DFT results

TASK run on RbNa2P [Pmmn], on the lattice of CsNa2P finished: calculated energy gap = 1.80 eV
HISS run on Cr2 Mn1 Ti1 [F-43m] finished: calculated energy gap = 0.00 eV
r2SCAN+rVV10 run on Fe4 Ta1 Ti1 [F-43m] (remark: doubtful) finished: cell volume per atom = 13.1 A^3/atom
HSE06 run on L12 Fe3Pt [Pm-3m] finished: mean density of states in a window of roughly ±0.2 eV centred on E_F = 0.730 states/eV per atom, near-E_F spin polarization = -78.13 %, maximum local spin moment = 3.314 μB [expt.: ordered moment = 2.7 μB (for Fe)]